Formula, Symmetry, System, Functional, Cell volume per atom [Å³/atom], measured
CoAgAl, P3m1, -, PET-OMat-S (machine-learned potential), 14.8, -
Ag3Hg2In3Se8, P-4, -, r2SCAN, 28.4, -
Ga6Al2P5Sb3, R3m, -, PET-OMAD-S (machine-learned potential), 23.2, -
TiWS3Se, R3m, -, HSE06+D3(BJ), 17.8, -
C26H12S8, P-1, under an applied pressure of 2 GPa, rVV10, 11.3, "C26H12S8 (P-1) at ambient pressure: volume 12.85 Å³/atom (113 K, diffraction)"
α-MnMoO4-type CrVO4, -, under an applied pressure of 1.5 GPa, PET-OMat-S+D3(BJ) (machine-learned potential), 12.1, "CrVO4 (C2/m) at ambient pressure: volume 11.66 Å³/atom (293 K, diffraction)"
Pb2SnSTe2, I4/mmm, -, r2SCAN, 31.8, -
Pb4SnSe3Te2, R3m, -, GFN1-xTB (tight binding), 26.7, -